## SmLa in R-3m, No. 166, -0.75% uniaxial strain along [1-100]
PET-OMat-S (machine-learned potential) results
atomic volume: 35.3 Å³/atom

## hcp platinum in P6_3/mmc, No. 194
EAM (force field) results
remark: doubtful: it relaxed to a cell whose proportions differ from the given one's by over 8%
atomic volume: 15.4 Å³/atom
experiment: Pt (Fm-3m): volume = 15.08 Å³/atom (diffraction)

## In2PAs in P-4m2, No. 115
PW91 results
atomic volume: 27.8 Å³/atom

## Al8Se5S3 in Pm, No. 6
PET-OMat-S+D3(BJ) (machine-learned potential) results
atomic volume: 23.5 Å³/atom